Computed values

## B1 RbF
r2SCAN0 results
calculated width of the largest electronic gap close to EF: 8.564 eV
calculated electronic gap between occupied and empty levels: 8.564 eV
measured: optical gap 9.5 eV (lowest absorption peak)

## Sc2GaN3 in P-3m1
PBEsol results
calculated width of the largest electronic gap close to EF: 0.721 eV
calculated electronic gap between occupied and empty levels: 0.721 eV

## Sc3InAlN5 in R3m
LDA results
calculated width of the largest electronic gap close to EF: 0.757 eV
calculated electronic gap between occupied and empty levels: 0.757 eV

## GeSi2N4 in I-42d
PBEsol results
calculated width of the largest electronic gap close to EF: 3.086 eV
calculated electronic gap between occupied and empty levels: 3.086 eV

## ZnMgO2 in R-3m
r2SCANh results
calculated width of the largest electronic gap close to EF: 3.996 eV
calculated electronic gap between occupied and empty levels: 3.996 eV
measured: ZnMgO2 (alloy, P63mc): band gap 4.5 eV (film)

## Hf3S5Se, sheet
r²SCAN results
calculated width of the largest electronic gap close to EF: 1.562 eV
calculated electronic gap between occupied and empty levels: 1.562 eV

## AlGa5As5Sb in P3m1
B3LYP results
calculated width of the largest electronic gap close to EF: 0.665 eV
calculated electronic gap between occupied and empty levels: 0.665 eV

## Cd2TeSe in C222, under -3.6% of biaxial strain in the (110) plane ({100} on the underlying cubic axes)
r2SCANh+D4 results
calculated width of the largest electronic gap close to EF: 1.440 eV
calculated electronic gap between occupied and empty levels: 1.440 eV

## Zn5Se2Te3 in F222
PBEsol results
calculated width of the largest electronic gap close to EF: 0.998 eV
calculated electronic gap between occupied and empty levels: 0.998 eV

## Zn3SeTe2 in P3m1
r2SCAN0 results
calculated width of the largest electronic gap close to EF: 2.585 eV
calculated electronic gap between occupied and empty levels: 2.585 eV

## Mg5ZnO6 in P-6m2, neutral O vacancy (site 2 of 4), 36-atom cell
HSE06@PBE results
calculated width of the largest electronic gap close to EF: 2.478 eV
calculated electronic gap between occupied and empty levels: 1.587 eV

## Na2NbSbO6 in R3
PBE results
calculated width of the largest electronic gap close to EF: 2.726 eV
calculated electronic gap between occupied and empty levels: 2.726 eV

## Na2PdC2 in P-3m1
HSE06 results
calculated width of the largest electronic gap close to EF: 1.459 eV
calculated electronic gap between occupied and empty levels: 1.459 eV
measured: smallest direct gap 2.09 eV (powder, diffuse reflectance)

## CdAg4SrO4 in C2, neutral O vacancy (V_O) (4-fold site), supercell of 30 atoms
HSE06+D3(BJ) results
calculated width of the largest electronic gap close to EF: 1.435 eV
calculated electronic gap between occupied and empty levels: 1.435 eV

## SiGe in P3m1, C on the Ge site (C_Ge) (next to 3 Ge and 1 Si), sublattice concentration 1/27
PBE results
calculated width of the largest electronic gap close to EF: 0.322 eV
calculated electronic gap between occupied and empty levels: 0.322 eV
measured: Si0.5Ge0.5 (alloy, amorphous): optical gap 1.43 eV (film, hydrogenated a-Si,Ge:H, about 50 at.% Ge, magnetron sputtered, Tauc plot)

## NiO in R-3m
LAK results
calculated width of the largest electronic gap close to EF: 2.787 eV
calculated electronic gap between occupied and empty levels: 2.787 eV
measured: band gap 3.86 eV (powder, diffuse reflectance)

## Sc2InAlN4 in C2/m
LDA results
calculated width of the largest electronic gap close to EF: 1.533 eV
calculated electronic gap between occupied and empty levels: 1.533 eV

## Mg2Ga3AlO8 in Cm, neutral Ga vacancy (4-fold site), 28-atom cell
PBE results
calculated width of the largest electronic gap close to EF: 2.571 eV
calculated electronic gap between occupied and empty levels: 0.000 eV

## Pb2ClI3 in P3m1, neutral H interstitial, 36-atom cell
PBE+D3(BJ) results
calculated width of the largest electronic gap close to EF: 1.774 eV
calculated electronic gap between occupied and empty levels: 0.188 eV

## ZrSeF2 in P4/mmm
HSE06 results
calculated width of the largest electronic gap close to EF: 1.380 eV
calculated electronic gap between occupied and empty levels: 1.380 eV

## Lu4S5O in C2
PBE0 results
calculated width of the largest electronic gap close to EF: 4.098 eV
calculated electronic gap between occupied and empty levels: 4.098 eV

## clausthalite (PbSe)
HSE06 results
calculated width of the largest electronic gap close to EF: 0.691 eV
calculated electronic gap between occupied and empty levels: 0.691 eV
measured: band gap 0.27 eV (halite)

## CsCaYTe3 in Cmcm, S substituting for Te (4-fold site), 1 in 18
r2SCAN+rVV10 results
calculated width of the largest electronic gap close to EF: 1.791 eV
calculated electronic gap between occupied and empty levels: 1.791 eV

## γ-WO3, neutral O vacancy (V_O) (site 2 of 6), supercell of 32 atoms
LAK results
remark: doubtful: the moment doesn't fit the electron count, so bands are partly filled on this k-mesh
calculated width of the largest electronic gap close to EF: 1.395 eV
calculated electronic gap between occupied and empty levels: 0.000 eV
measured: undoped WO3 (P21/c): band gap 2.6 eV

## SnHfGe2O8 in I-4, F on the O site (F_O) (2-fold site), with 6.25% fluorine
PBEsol results
calculated width of the largest electronic gap close to EF: 1.912 eV
calculated electronic gap between occupied and empty levels: 0.000 eV

## ScInY2O6 in R3, Zn substituting for Y (site 2 of 2), 25% Zn
PBEsol results
calculated width of the largest electronic gap close to EF: 3.563 eV
calculated electronic gap between occupied and empty levels: 0.000 eV

## rocksalt PbS
PBE results
calculated width of the largest electronic gap close to EF: 0.348 eV
calculated electronic gap between occupied and empty levels: 0.348 eV
measured: band gap 0.4 eV (298 K)

## MgCdZn2S4 in P3m1, neutral Cd vacancy, under +1.5% of biaxial strain in the (0001) plane, 32-atom cell
PBEsol results
remark: doubtful: the moment doesn't fit the electron count, so bands are partly filled on this k-mesh
calculated width of the largest electronic gap close to EF: 1.723 eV
calculated electronic gap between occupied and empty levels: 0.000 eV

## GeS in R3m
PW91 results
calculated width of the largest electronic gap close to EF: 0.527 eV
calculated electronic gap between occupied and empty levels: 0.527 eV
measured: GeS (orthorhombic, Pnma): band gap 1.8 eV

## Cs2PbCdCl6 in P4/mmm
HSE06@PBE results
calculated width of the largest electronic gap close to EF: 2.786 eV
calculated electronic gap between occupied and empty levels: 2.786 eV

## spinel ZnGa2O4 in Fd-3m, neutral O vacancy, 28-atom cell
HSEsol results
calculated width of the largest electronic gap close to EF: 2.153 eV
calculated electronic gap between occupied and empty levels: 2.153 eV

## SnSSe, neutral Sn vacancy (V_Sn) (next to 2 S and 4 Se) in a sheet, supercell of 27 atoms
RPBE results
calculated width of the largest electronic gap close to EF: 0.840 eV
calculated electronic gap between occupied and empty levels: 0.840 eV